DFT (PBEsol) gives iron cobalt silicide (FeCoSi4) in No. 166 a V/N of 13 Å³/atom.

SCAN gives a neutral Si vacancy defect (Vac_Si) (site 1 of 2) in GeSi5N8 in No. 82 (28-atom cell, from the pure elements) (remark: doubtful: it includes the strain energy of another functional's geometry) an E_form of 10.2 eV.

When Si3N4 (phase not stated) is measured, the mean surface energy is 1.8 J/m² (clean powder surface). SevenNet-l3i5 (machine-learned potential) gives beta-Si3N4(0001) surface (5.9 Å film) an E_surf of 2.6 J/m2.

DFT (r2SCAN) predicts that P replacing O (P_O) (site 2 of 7) in ScInSiGeO7 in No. 1 (1 in 21) has a M_tot per cell of 1 Bohr magnetons and a maximum local spin moment of 0.354 Bohr magnetons.

When SbAs (R-3m) is measured, the volume is 25.35 Å³/atom (diffraction). SevenNet-l3i5 (machine-learned potential) gives SbAs in No. 12 a V/N of 28 Å³/atom.

DFT (PBE) gives the (11-20) surface of ZnSiN2 in R3m (6.1 Å film) an ionization potential of 5.6 eV.

DFT (LDA) predicts that Si substituting for Ga (site 3 of 4) in Ga4Se3S in P3m1 (1 in 16) (remark: doubtful) has a M_tot per cell of 0.000 Bohr magnetons and a maximum local spin moment of 0.000 Bohr magnetons.

PBE+D3(BJ) gives neutral interstitial W (W_i) in niobium tungsten sulfide (NbWS4) in No. 187 (24-atom cell) (remark: doubtful) a DOS within ~0.4 eV of EF of 0.356 states/eV per atom.

DFT (PBEsol) gives a (110) slab of tantalum vanadium tungsten silicide (TaVWSi6) in No. 107 (9.0 Å film) a work function of 4.3 eV.

DFT (PBE) gives cobalt nickel silicide (CoNiSi2) in No. 26 a DOS within ~0.2 eV of EF of 0.344 states/eV per atom.

As measured, bulk Al2O3 (θ, C2/m) has a band gap of 7.4 eV. HSE06@PBE predicts that θ-Al2O3(100) surface in No. 12 (17.2 Å film) has a calculated band gap of 6.1 eV.

DFT (PBEsol) gives Ti replacing Zr (Ti_Zr) in a sheet of HfZrN2Cl2 (1 in 4) (remark: doubtful) an ionization potential of 6.8 eV.

PBEsol+D3 gives the (100) surface of MgZn4S5 in I-4 (17.1 Å film) an ionization potential of 5.9 eV.

DFT (PBEsol) gives a (001) slab of silver phosphide (AgP2) in No. 14 (14.2 Å film) an ionization potential of 5.2 eV.

AM05 predicts that Cd replacing In (Cd_In) (site 1 of 6) in In6PAs3Sb2 in No. 156 (1 in 18) (remark: doubtful: it includes the strain energy of another functional's geometry) has a substitution energy of 0.5 eV.

DFT (PBE) predicts that the (11-20) surface of HfVN2 in P-6m2 (7.4 Å film) has an avg. NN distance rNN of 2.041 Å, a slab thickness between the outermost nuclei of 6.077 Å and a shortest interatomic distance of 1.909 Å.

SevenNet-l3i5 (machine-learned potential) gives Mg2SnO2Se2 in No. 8 a V/N of 22 Å³/atom.

In the lab, PdTe2 (P-3m1) shows a formation enthalpy of -75.75 kJ/mol (298.15 K, solution calorimetry). DFT (r2SCAN) predicts that palladium telluride (PdTe2) in No. 205 (remark: doubtful: it includes the strain energy of another functional's geometry) has a ΔHf of -0.3 eV atom⁻¹.

When SiO2 (P3221) is measured, the volume is 12.58 Å³/atom (diffraction). non-SCC DFTB (tight binding) predicts that α-quartz SiO2 in P3221 has a V/N of 12 Å³/atom.

r2SCAN+rVV10 predicts that a 2D sheet of 1T-SnSSe (2 layers) has a calculated minimum direct band gap of 1.472 eV.

DFT (PBEsol) predicts that intermetallic AuCuSn2(11-20) surface in No. 164 (8.5 Å film) has a DOS within ~0.2 eV of EF of 0.431 states/eV per atom.

DFT (PBEsol) gives barium zirconium titanium oxide (Ba2ZrTiO6) in No. 225 a low-frequency dielectric constant of 107.

r2SCAN+D3(BJ) predicts that a 2D sheet of In4TeSe2S in No. 8 (2 layers) has an avg. NN distance rNN of 2.629 Å, a geometric thickness (center to center of the outermost atoms) of 14.12 Å and an average interlayer spacing of 8.581 Å.

DFT (LDA) gives intermetallic LiCu2Sn(10-10) surface in No. 194 (3.6 Å film) an E_surf of 1.6 J/m2.

Experimentally, GeO2 (P3221) has a band gap of 6.6 eV (hexagonal, quartz type). PBE0@PBE predicts that α-quartz GeO2 in No. 154 has a calculated minimum direct band gap of 5.875 eV.

DFT (LDA) gives AlBN2(11-20) surface in No. 160 (7.2 Å film) an EA of 3.2 eV.

MACE-MPA-0 (machine-learned potential) gives La4Ru2MnFeSi4 in No. 121 a bulk modulus B0 of 45 GPa.

DFT (r2SCAN) gives magnesium cadmium sulfide (MgCdS2) in No. 8 a relative permittivity εr (electronic contribution, averaged over directions) of 4.499 and a direction-averaged n(0) of 2.121.

DFT (PBE) predicts that intermetallic Al2MnCu(110) surface in No. 123 (4.0 Å film) has a work function of 4.4 eV.

DFT (r2SCAN) gives a neutral Ni vacancy in Li2NiIn in F-43m (32-atom cell) a DOS within ~0.4 eV of EF of 0.412 states/eV per atom.

PET-OMAD-S (machine-learned potential) predicts that TaNbV2O10 in P1 has a V/N of 13 Å³/atom.

r2SCAN+D3(BJ) gives P replacing S (P_S) (site 1 of 3) in TaMoS3Se in No. 156 (1 in 12) a substitution energy of 2.2 eV.